DFT results

hexagonal CoCuSb3 in #186
functional: DFT (PBEsol)
cell volume per atom: 19.7 Å³ per atom

trigonal Ti2Pt3S5Se5 in #156
functional: rev-vdW-DF2
cell volume per atom: 20.1 Å³ per atom

orthorhombic Ba2Pd3As3 in #71
functional: r2SCAN meta-GGA
cell volume per atom: 22.8 Å³ per atom

rhombohedral MgTiO3 in #155, R32 ordering, 12% unlike pairs
functional: DFT (PBEsol)
cell volume per atom: 10.7 Å³ per atom
measured: MgTiO3 (R-3): volume = 10.25 Å³/atom (diffraction)

cubic KCaTa2O6 in #225
functional: DFT (PBEsol)
cell volume per atom: 12.7 Å³ per atom

tetragonal VMoNi8 in #83, -1.6% axial strain in the [100] direction
functional: PET-OMat-S (machine-learned potential)
cell volume per atom: 11.3 Å³ per atom

tetragonal Pb2LiCuS2F2 in #115
functional: DFT (PBEsol)
cell volume per atom: 16.7 Å³ per atom

orthorhombic CFN in #59
functional: DFT-LDA
remark: doubtful: it relaxed to a cell whose proportions differ from the given one's by over 8%
cell volume per atom: 14.9 Å³ per atom

L12 Pt3Sn
functional: vdW-DF-cx
cell volume per atom: 16.2 Å³ per atom
measured: volume = 16.00 Å³/atom (diffraction)

RuCu3Al5 in I-4m2, -2.4% uniaxial strain along [100]
functional: r2SCAN meta-GGA
cell volume per atom: 15.3 Å³ per atom

monoclinic WP4 in #15
functional: r2SCAN meta-GGA
cell volume per atom: 16.3 Å³ per atom

tetragonal Co3AgAl4 in #123, pressure: 3 GPa
functional: DFT (PBEsol)
cell volume per atom: 12.2 Å³ per atom

Ga6P2AsSb3 in P3m1
functional: rSCAN
remark: doubtful: the cell isn't fully relaxed
cell volume per atom: 24.9 Å³ per atom

B2O3-I, +1.5% axial strain in the [0001] direction
functional: r2SCAN meta-GGA
cell volume per atom: 9.2 Å³ per atom
measured: unstrained B2O3 (P3121): volume = 9.05 Å³/atom (diffraction)

rhombohedral HfZr7C4As in #160
functional: DFT-LDA
cell volume per atom: 17.0 Å³ per atom

orthorhombic TlCrO2Cl2 in #25, ferromagnetic (100) planes stacked antiferromagnetically
functional: rVV10
cell volume per atom: 18.6 Å³ per atom

cubic AsF3 in #225
functional: DFT (PBEsol)
cell volume per atom: 9.6 Å³ per atom

rhombohedral SnGe11Si2 in #160
functional: r2SCAN meta-GGA
cell volume per atom: 23.2 Å³ per atom

trigonal HfSn4Se10 in #164
functional: r2SCAN+rVV10
cell volume per atom: 26.2 Å³ per atom

rhombohedral InGa2BSb4 in #160
functional: PET-OMAD-S (machine-learned potential)
cell volume per atom: 27.0 Å³ per atom

RbYbSe2 in R-3m, +0.5% biaxial strain in the (0001) plane
functional: HSE06 hybrid DFT
remark: doubtful: two programs disagree under PBEsol
cell volume per atom: 29.8 Å³ per atom

rhombohedral ordered Mn3Si1.5Ge0.5 in #160, pressure: 3 GPa
functional: DFT (PBEsol)
cell volume per atom: 12.3 Å³ per atom

rhombohedral Hf5W2 in #166
functional: PET-MAD-S 1.6 (machine-learned potential)
cell volume per atom: 19.9 Å³ per atom

β-TeO3, -1.6% axial strain in the [0001] direction
functional: SG4
cell volume per atom: 11.7 Å³ per atom
measured: unstrained TeO3 (R-3c): volume = 11.35 Å³/atom (diffraction)

monoclinic ordered AlP0.625As0.375 in #6
functional: SOGGA11
cell volume per atom: 21.2 Å³ per atom

wurtzite ZnO, ε_biax = -1.2% in the (10-10) plane
functional: DFT (PBEsol)
cell volume per atom: 11.7 Å³ per atom
measured: unstrained ZnO (P63mc): volume = 11.90 Å³/atom (293 K, diffraction)

orthorhombic InAl3P2As2 in #35
functional: HSE06 hybrid DFT
cell volume per atom: 22.8 Å³ per atom

monoclinic Hf8Ir4As3P in #8
functional: r2SCAN meta-GGA
cell volume per atom: 18.5 Å³ per atom

monoclinic Ca2LaGaCu2Se6 in #6
functional: HSE06 hybrid DFT
cell volume per atom: 23.9 Å³ per atom

wurtzite ZnTe in #186, ε_biax = -2.4% in the (10-10) plane
functional: CHGNet 0.3.0 (machine-learned potential)
cell volume per atom: 29.3 Å³ per atom
measured: unstrained ZnTe (P63mc): volume = 27.59 Å³/atom (diffraction)

triclinic FeTeCl7 in #1
functional: rev-vdW-DF2
cell volume per atom: 27.7 Å³ per atom
measured: volume = 29.35 Å³/atom (diffraction)

orthorhombic TaCoNi2 in #59
functional: SevenNet-l3i5 (machine-learned potential)
cell volume per atom: 12.2 Å³ per atom